* Co2PtPdCuSi in P-4m2, superlattice with 4/4 periodicity: r²SCAN electronic DOS in a window of about ±0.4 eV centered on the Fermi energy 0.606 states/eV per atom, spin polarization ratio near the Fermi energy -38.75 %, maximum local spin moment 2.228 Bohr magnetons
* Sc2SeSF2 in P21/m, superlattice with 4/4 periodicity: PBEsol E_form -2.71 eV/atom
* Ba2SrMgS4 in P2/m: HSE06 avg. distance from S to its 6 NNs 3.022 Å
* NbNi2 in Fd-3m: SevenNet-l3i5 (machine-learned potential) E_form -0.20 eV/atom
* RuB2 in Pmmn: HSE06 calculated band-gap energy 0.00 eV; vs expt.: band gap = 0 eV (a metal, no gap)
* Zr6Al2BC in R-3m, 2 + 2 superlattice: PBEsol E_form -0.48 eV/atom
* La2FeIrPd2Sb4 in P4mm, superlattice with 1/1 periodicity: mTASK calculated band-gap energy 0.00 eV
* MnPtSe2S2 in Cm, 1 + 1 superlattice: r2SCAN+rVV10 net magnetic moment μ 0.50 Bohr magnetons per atom